Simulation summary

[HSE06] α-Ti [P63/mmc], -2.4% biaxial strain in the (10-10) plane (remark: without LO-TO splitting): ω_max(Γ) = 188 1/cm
[MACE-MPA-0 (machine-learned potential)] EuIr₂Ge₂ [I4/mmm]: mean atomic volume = 18.9 Å³/atom
[HSE06+D3(BJ)] Ta3NbS8 [R-3m]: lowest zone-center optical phonon frequency (negative if imaginary) = 93.04 1/cm
[r2SCAN] ordered PbS₀.₂₅Se₀.₂₅Te₀.₅ [R3m]: orientationally averaged effective hole mass (harmonic average) = 0.888 m_0
[PBEsol] zinc telluride: Tr(κL)/3 at 300 K = 23.08 W m⁻¹ K⁻¹, direction-averaged lattice contribution to the thermal conductivity at 300 K with every element isotopically pure = 24.46 W m⁻¹ K⁻¹ [lab value: thermal conductivity = 0.18 W/(cm K), or 18 W/(m K) (cubic, 300 K)]
[PBEsol] Ti₂TaSi₃ [P2/m]: mean density of states in a window of roughly ±0.2 eV centred on EF = 0.669 states/eV per atom, direction-averaged Drude plasma frequency = 6.029 eV, direction-averaged ρλ = 7.987 10⁻¹⁶ Ω m²
[r2SCAN+D3(BJ)] S [Cmme], at 2 GPa: mean atomic volume = 21.9 Å³/atom [lab value: S (Fddd) at ambient pressure: volume = 25.78 Å³/atom (diffraction)]
[HSE06] Ti₅Ru [Cmmm]: mean atomic volume = 16.2 Å³/atom
[r2SCAN+D3(BJ)-ATM] CsNaCdO2 [C2/m] (remark: doubtful): orientationally averaged effective hole mass (harmonic average) = 2.421 m_0
[r2SCAN0] Rb2K2BeAsP [R3m], -3% uniaxial strain along [11-20], other dimensions held: theoretical smallest valence-to-conduction band gap at the same k-point = 2.492 eV
[LDA] CoNiCu [P3m1]: magnetic moment = 0.69 μB per atom
[BEEF-vdW] RaBe₂P₂ [I4/mmm]: mean atomic volume = 18.9 Å³/atom
[SCAN] tetranickel nitride [Pm-3m], biaxial ε∥ = +1.2%, (001) plane (remark: doubtful: the cells may be in different spin or electronic states, so their differences needn't come from the stated change): mean density of states in a window of roughly ±0.2 eV centred on EF = 1.326 states/eV per atom, near-EF spin polarization = -58.16 %, maximum atom-resolved spin moment = 0.830 μB
[HSE06] ordered Na₀.₇₅Li₀.₂₅Cl [Imm2]: me* = 0.48 m_0
[rev-vdW-DF2] ordered TiS₁.₅Se₀.₅ [Pm]: mean atomic volume = 19.7 Å³/atom
[r2SCAN] InAlPBi [P-4m2]: density ρ = 5.559 g/cc, mean nearest-neighbor separation = 2.576 angstrom, a-axis length = 4.302 angstrom, lattice parameter c = 12.32 angstrom, ⟨d⟩ from the Bi site to its 4 NNs = 2.769 angstrom
[HSE06] ordered Ba₀.₅Sr₂.₅SiO₅ [Fmm2] (remark: doubtful: it includes the strain energy of another functional's geometry): energy of mixing ΔE_mix (reference states: Ba₃SiO₅ and Sr₃SiO₅, both in space group I4/mcm) = 20.62 meV per atom
[HSE06] iron sulfarsenide [P2₁/c], at a pressure of 3 GPa: theoretical smallest valence-to-conduction band gap at the same k-point = 1.667 eV [lab value: FeAsS (P21/c) at ambient pressure: band gap = 0.78 eV]
[r2SCAN] In₃GaNSb₃ [R3m]: E_f = 0.06 eV atom⁻¹
[WC] rhombohedral perovskite lanthanum gallate: mean atomic volume = 11.9 Å³/atom [lab value: volume = 11.91 Å³/atom (diffraction)]
[PBEsol] In₃PSb₂ [Imm2]: G_Hill = 23.38 GPa, isotropic Young's modulus in the Voigt–Reuss–Hill (VRH) scheme = 60.51 GPa, isotropic Poisson ratio (VRH) = 0.294, Vickers hardness predicted by an empirical model = 3.530 GPa, aggregate compressional wave velocity VP = 3.825 km s⁻¹, isotropic aggregate VS = 2.066 km s⁻¹
[r2SCAN] BaPt₃B₂ [P6/mmm], keeping the BaRh₃B₂ lattice: mean nearest-neighbor separation = 2.345 angstrom, ⟨d⟩ from the Pt site to its 4 NNs = 2.222 angstrom
[PBEsol] Hf₂ZrVN₄ [P3m1], keeping the Hf₂ZrTaN₄ lattice: phonon resistivity ρph perpendicular to c at T = 300 K = 129.7 μΩ cm, phonon-induced electrical resistivity in the c direction at 300 K = 44.84 μΩ cm, λe-ph = 0.696, mean free path of electrons at 300 K = 2.209 nm
[r2SCAN] Ti₂PtSi₂ [C2/m]: a-axis length = 6.430 angstrom, b = 7.628 angstrom, lattice parameter c = 3.752 angstrom, density ρ = 7.713 g/cc, mean nearest-neighbor separation = 2.459 angstrom, mean nearest-neighbour (NN) distance of platinum for a coordination number of 4 = 2.382 angstrom